Calculated properties

## ordered CdS0.75Se0.25 (No. 8), ε_biax = -1.5% in the (001) plane
PBE results
V/N: 26.6 Å³ per atom

## Fe3RhN (Pm-3m), +0.8% biaxial strain in the (111) plane
LDA results
magnetic moment: 1.39 μB/atom
measured: unstrained Fe3RhN (Pm-3m): saturation moment per atom 1.66 μB (powder, saturation magnetisation)

## BiScNa2Sb (No. 129), ε_biax = +0.8% in the (001) plane
PBEsol results
(001) out-of-plane strain: -0.478 %

## K2NCl (No. 187)
WC results
mean density of states in a window of roughly ±0.2 eV centred on EF: 0.733 states/eV per atom